InAlAsSb (space group Pmm2), +2.4% uniaxial strain along [010] by HSE06 -> theoretical electronic band gap 0.62 eV
3R-MoSSe (space group R3m) by PBE0 -> theoretical electronic band gap 2.02 eV [experiment: MoSSe (P3m1): band gap 1.96 eV (film, 1 layer, 13 K, scanning tunnelling spectroscopy)]
W2OF8 (space group C2/m, no. 12), ε_biax = +2.4% in the (001) plane by HSE06 -> theoretical electronic band gap 1.09 eV
Cu2CdO4 (space group I41/amd) by HSE06 -> theoretical electronic band gap 2.42 eV
LaNaTe2 (space group R-3m, no. 166) by r2SCAN+D4 -> theoretical electronic band gap 1.82 eV
Rb3OI (space group Pm-3m, no. 221) by HISS+SOC -> theoretical electronic band gap 2.29 eV
B1 PbTe, +2.25% strain along [110], no Poisson relaxation by N12 -> theoretical electronic band gap 0.70 eV [experiment: unstrained PbTe (Fm-3m): band gap 0.3 eV (298 K)]
Zn3Mg2S5 (space group R3m, no. 160), sheared by +2.25% between the [1-100] and [11-20] axes by HSE06 -> theoretical electronic band gap 3.46 eV
HfSeH2 (space group R-3m, no. 166) by DD-r2SCANH -> theoretical electronic band gap 1.47 eV
In2AlGaAs2Sb2 (space group Pm), -1.5% biaxial strain in the (001) plane by PBEsol -> theoretical electronic band gap 0.00 eV
YScSe3 (space group P21/m, no. 11) by r2SCAN -> theoretical electronic band gap 1.37 eV
RhNaS2 (space group P-3m1, no. 164), under uniaxial strain of +2% in the [11-20] direction by PBEsol -> theoretical electronic band gap 0.78 eV
Cu2Na4PSb (space group Amm2, no. 38) by LDA -> theoretical electronic band gap 0.52 eV
ZnNiFe2N (space group P4/mmm, no. 123) by r2SCAN -> theoretical electronic band gap 0.00 eV
CuPt-type GaInP2, ε_biax = +2% in the (10-10) plane by LDA -> theoretical electronic band gap 0.27 eV [experiment: unstrained GaInP2 (CuPt-ordered, R3m): band gap 1.8 eV (298 K, approximate, spontaneously ordered sample)]
In2Sr4CaBaO2 (space group I4/mmm, no. 139), sheared by +2.25% between the [001] and [100] axes by optB88-vdW -> theoretical electronic band gap 0.00 eV